First-principles data

As measured, Nb (Im-3m) has a bulk modulus of 170 GPa (bcc). Nb [Im-3m] was studied in AM05, where its bulk modulus equals 189 GPa.
WC-type zirconium monosulfide was studied in LDA, where its bulk modulus equals 163 GPa.
BaPd2 [Fd-3m] (on the lattice of CaPd2) was studied in PET-OMat-S (machine-learned potential), where its bulk modulus equals 146 GPa.
Within PET-OMat-S+D3(BJ) (machine-learned potential), Mo₃WS₈ [P6̄m2] is found to have a bulk modulus of 60 GPa.
Within GGA-PBE, AlSc₃Y₂N₆ [C2/m] is found to have a bulk modulus of 183 GPa.
In experiments on InSe (3-layer polytype, R3m), the bulk modulus is 24 GPa (single crystal, single-crystal X-ray diffraction under pressure). Within LDA, beta-indium monoselenide is found to have a bulk modulus of 29 GPa.
gold dioxide [Fd3̄m] was studied in MACE-MPA-0 (machine-learned potential), where its bulk modulus equals 99 GPa.
Zr₂As₃NS₁₂ [Pm] was studied in PET-MAD-S 1.6 (machine-learned potential), where its bulk modulus equals 21 GPa.
Within GGA-PBE, Al3PAs2 [P3m1] (on the lattice of Ga3PAs2) is found to have a bulk modulus of 71 GPa.
SnCSi [Cm] was studied in PET-OMAD-S (machine-learned potential), where its bulk modulus equals 105 GPa.
PtPd₂Co [Cm] was studied in MACE-MPA-0 (machine-learned potential), where its bulk modulus equals 190 GPa.
SnPbBa₂O₆ [P4/mmm] was studied in PW91, where its bulk modulus equals 112 GPa.
Within SevenNet-l3i5 (machine-learned potential), ZrTiBa₂O₆ [P4/mmm] (cell parameters taken from Ba₂HfZrO₆) is found to have a bulk modulus of 125 GPa.
Within PET-OMat-S (machine-learned potential), MoTaN₂ [P6̄] is found to have a bulk modulus of 323 GPa.
When Th (Fm-3m) is measured, the bulk modulus is 58.1 GPa (0 K, zero-temperature value). face-centered cubic thorium (relaxed from fcc) was studied in LDA, where its bulk modulus equals 63 GPa.
Co2PdNi2 [R-3m] was studied in EAM (force field), where its bulk modulus equals 172 GPa.